First-principles data

When EuYN2 (P-6m2) (pressure: 5 GPa) is calculated with revTPSS, the electronic density of states at the Fermi level N(E_F) is 0.981 states/eV per atom, the average v_F is 1.228 10⁵ m/s, the spin polarization near E_F is 100 % and the largest on-site spin moment is 5.996 μB.
We ran PBE+U on Gd3Ir6In5 (Immm) and found that its volume is 21 Å^3/atom.
When Zn2SiGeSb4 (Pc) is calculated with LDA, the volume is 27 Å^3/atom.
When Ce2TeS (P4/mmm) (+0.5% biaxial strain in the (100) plane) is calculated with GGA-PBEsol (remark: doubtful), the DOS within ~0.2 eV of E_F is 3.271 states/eV per atom and the spin polarization near E_F is 63.99 %.
We ran HSE06@PBE on 2H-silicon carbide (P6_3mc) (from an initial WZ structure) and found that its computed lowest direct bandgap is 5.041 eV. Measurements on SiC (cubic, F-43m) find a smallest direct gap of 6.0 eV (300 K).
We ran CHGNet 0.3.0 (machine-learned potential) on SrSnTi2O6 (P4/mmm) and found that its volume is 12 Å^3/atom.
We ran MACE-MPA-0 (machine-learned potential) on α-molybdenum disilicide (under biaxial strain of -0.75% in the (110) plane) (remark: without LO-TO splitting) and found that its highest optical phonon frequency at Γ is 394 cm^-1. When unstrained MoSi2 (I4/mmm) is measured, the highest zone-centre phonon is 440 cm⁻¹ (Raman scattering).
We ran PBE+U on Sr2Mn3F10 (C2/m) and found that its computed band gap on the k-point mesh, which may exceed the true gap (0 if below 0.1 eV) is 3.52 eV.
When SrAl2B2O7 (R32) (on the lattice of BaAl2B2O7) is calculated with GGA-PBEsol (remark: doubtful), the hole effective mass (harmonic mean over directions) is 4.816 m₀.
When MoFe2B4 (Immm) (under biaxial strain of +2.25% in the (100) plane) is calculated with LDA, the DOS within ~0.2 eV of E_F is 0.536 states/eV per atom, the spin polarization near E_F is -54.73 % and the largest on-site spin moment is 0.721 μB.
We ran r²SCAN on zinc-blende SiGe (F-43m) (remark: without LO-TO splitting) and found that its highest optical phonon frequency at Γ is 416 cm^-1. When Si0.5Ge0.5 (diamond-type random alloy, Fd-3m) is measured, the highest zone-centre phonon is 490 cm⁻¹ (film, 300 K, Raman scattering).
We ran rSCAN on TiSSe (P3m1) (lattice parameters set to SnSSe values) and found that its computed lowest direct bandgap is 0.390 eV.